## Cd2HgZn3S6 (P3m1)
r2SCAN+D4 results
calculated width of the largest electronic gap close to E_F: 1.306 eV
calculated E_gap (HOMO-LUMO): 1.306 eV

## Ca3GeN3 (R-3)
GW (G0W0 from r2SCAN) results
calculated width of the largest electronic gap close to E_F: 1.314 eV
calculated E_gap (HOMO-LUMO): 1.314 eV

## AgBi2O3F (P2_1/m)
DD-r2SCANH+SOC results
calculated width of the largest electronic gap close to E_F: 2.908 eV
calculated E_gap (HOMO-LUMO): 2.908 eV

## Cu2ZnSnS4 (I-42m), Hf substituting for Sn, 20% Hf
r2SCAN+D3(BJ)-ATM+SOC results
calculated width of the largest electronic gap close to E_F: 0.629 eV
calculated E_gap (HOMO-LUMO): 0.629 eV

## ZrO2 (Pca21), Sb substituting for Zr, 1 in 16
LDA results
calculated width of the largest electronic gap close to E_F: 1.665 eV
calculated E_gap (HOMO-LUMO): 0.263 eV
experiment: undoped ZrO2 (P21/c): band gap = 5.3 eV

## Cs2TiF4Cl2 (C2/m)
evGW0@r2SCAN results
calculated width of the largest electronic gap close to E_F: 8.206 eV
calculated E_gap (HOMO-LUMO): 8.206 eV

## CaIn2As2O7 (R32), Bi substituting for As, substitution level 1/6
DD-RSH-CAM+SOC results
calculated width of the largest electronic gap close to E_F: 5.493 eV
calculated E_gap (HOMO-LUMO): 5.493 eV

## ZnTa2N4 (Fd-3m)
RS-DDH results
calculated width of the largest electronic gap close to E_F: 0.888 eV
calculated E_gap (HOMO-LUMO): 0.888 eV

## Cu2GaAlO4 (Pmma), neutral O vacancy defect (next to 1 Al, 1 Cu and 2 Ga), 32 atoms/cell
evGW0@r2SCAN results
calculated width of the largest electronic gap close to E_F: 2.852 eV
calculated E_gap (HOMO-LUMO): 2.852 eV
experiment: undoped CuAl0.5Ga0.5O2 (alloy, R-3m): band gap = 2.84 eV (optical absorption)

## Na2CdSiSe4 (I-42m)
LDA results
calculated width of the largest electronic gap close to E_F: 1.615 eV
calculated E_gap (HOMO-LUMO): 1.615 eV

## WMo3SSe7 (Pm)
rVV10 results
calculated width of the largest electronic gap close to E_F: 0.797 eV
calculated E_gap (HOMO-LUMO): 0.797 eV

## Hg3SSe2 (Cc), Zn substituting for Hg (site 3 of 3), substitution level 1/18
HISS results
calculated width of the largest electronic gap close to E_F: 0.481 eV
calculated E_gap (HOMO-LUMO): 0.481 eV